Computed values

Sc$_{2}$MnSiN$_{4}$ (space group P$\bar{6}$m2) was studied in PW91, where its net spin moment equals 0.53 μB/atom.

Within GGA-PBEsol, TiNbO$_{4}$ (space group Cmmm) (in the unit cell of TiVO$_{4}$) is found to have a N(E) within ~0.2 eV of E$_{F}$ of 0.504 states/eV per atom.

LaH$_{2}$F (space group P6/mmm) (-0.8% uniaxial strain parallel to [11$\bar{2}$0]) was studied in LDA, where its volume per atom equals 16.6 Å^3/atom.

ScGaAl2N4 (space group P-42m) was studied in GGA-PBE, where its orientationally averaged effective hole mass (harmonic average) equals 2.626 m₀.

Within LDA, GeSb$_{2}$S$_{4}$ (space group R3m) (remark: doubtful: it includes the strain energy of another functional's geometry) is found to have an energy per atom referenced to the I$\bar{4}$m2 structure of -50.10 meV/atom.

O6Pb2RuSn (space group P4/mmm) (at 15 GPa) was studied in GGA-PBEsol, where its N(E) within ~0.2 eV of E$_{F}$ equals 0.407 states/eV per atom, its electron spin polarization in an energy window around E$_{F}$ equals 5.89 % and its maximum spin magnetic moment on a single atom equals 0.185 μB.

Within SevenNet-l3i5 (machine-learned potential), CuCo$_{6}$ (space group Cmcm) is found to have a volume per atom of 11.5 Å^3/atom.

Within GW (G0W0 from PBE), InAlN$_{2}$ (space group P3m1) is found to have a calculated smallest valence-to-conduction band gap at the same k-point of 1.454 eV. In experiments on Al0.5In0.5N (alloy, wurtzite, P63mc), the optical gap is 2.56 eV (film, sputtered on sapphire, degenerate n-type 10^20-10^21 cm-3, Burstein-Moss shifted).

Within GFN1-xTB (tight binding), Ag$_{3}$AuCl$_{4}$ (space group P$\bar{4}$3m) is found to have an orientationally averaged effective hole mass (harmonic average) of 1.734 m₀, a shear modulus (VRH average) of 5.42 GPa, a Hill-averaged Young's modulus of 15.60 GPa, a second-order elastic constant C$_{11}$ of 47.62 GPa and a second-order elastic constant C$_{12}$ of 40.91 GPa.

Mg2TiSnO6 (space group R3) (-1.2% biaxial strain in the (10-10) plane) was studied in LDA+U, where its calculated electronic band gap equals 3.25 eV.

Within GGA-PBEsol, Ti$_{2}$NbPt (space group Fm$\bar{3}$m) is found to have a bulk elastic modulus of 188 GPa.

AlB5P6 (space group Amm2) (at 3 GPa) was studied in rev-vdW-DF2, where its largest Al–ligand distance in the first coordination shell equals 2.163 angstrom and its (V − V$_{0}$)/V$_{0}$ equals -8.474 %.

VSi$_{5}$C$_{6}$ (space group P$\bar{4}$m2) (+2.25% uniaxial strain parallel to [001]) was studied in AM05, where its N(E) within ~0.4 eV of E$_{F}$ equals 0.216 states/eV per atom.

Ga$_{3}$P$_{2}$As (space group P3m1) was studied in HSE06@PBE, where its calculated smallest valence-to-conduction band gap at the same k-point equals 2.106 eV.

GeSiO$_{4}$ (space group Cmmm) (+2% uniaxial strain parallel to [001]) was studied in GGA-PBEsol, where its lattice parameter along the a axis equals 6.039 angstrom, its b equals 6.108 angstrom, its c equals 2.851 angstrom, its mass per unit volume equals 5.202 g/cm^3, its average nearest-neighbor distance ⟨d$_{NN}$⟩ equals 1.818 angstrom and its d$_{min}$(O–first shell) equals 1.792 angstrom.

WMoS$_{4}$ (space group P$\bar{6}$m2) was studied in PBE+D3(BJ), where its bulk elastic modulus equals 64 GPa.

ScAlN$_{2}$ (space group R$\bar{3}$m) was studied in GGA-PBEsol (remark: without LO-TO splitting), where its highest optical phonon frequency at Γ equals 681 cm⁻¹.

Ti3Co3GeSi2 (space group P-62m) was studied in GGA-PBE, where its lattice parameter along the a axis equals 6.050 angstrom, its c equals 3.775 angstrom, its mass per unit volume equals 6.233 g/cm^3 and its average nearest-neighbor distance ⟨d$_{NN}$⟩ equals 2.421 angstrom.

Within rigid-ion Morse (force field), ZrGeO4 (space group P4/nbm) is found to have a bulk elastic modulus of 262 GPa. Experimentally, ZrGeO4 (I41/a) has a bulk modulus of 238 GPa (high-pressure angle-dispersive powder X-ray diffraction).

wurtzite AlN (space group P63mc) (+3.6% biaxial strain in the (0001) plane, other dimensions held) was studied in HSE06@PBE, where its calculated electronic band gap equals 4.69 eV. When unstrained AlN (wurtzite, P63mc) is measured, the band gap is 6.1 eV (0 K).

Within HSE, ScGe$_{2}$SbTe$_{5}$ (space group P3m1) (-0.8% uniaxial strain parallel to [1$\bar{1}$00]) is found to have a calculated smallest valence-to-conduction band gap at the same k-point of 0.638 eV.

MoO3 (space group Pm-3m) (on the lattice of ReO3) was studied in GGA-PBE, where its lowest ω$_{opt}$(Γ) (< 0 if imaginary) equals -372.6 cm⁻¹.

Within PET-OMat-S (machine-learned potential), ReTiPb$_{2}$O$_{6}$ (space group Fm-3m) is found to have a volume per atom of 12.8 Å^3/atom.

TlCuO (space group Cmme) was studied in SevenNet-0 (machine-learned potential) (remark: doubtful: it relaxed to a cell whose proportions differ from the given one's by over 8%), where its formation energy from the elements equals -0.45 eV per atom.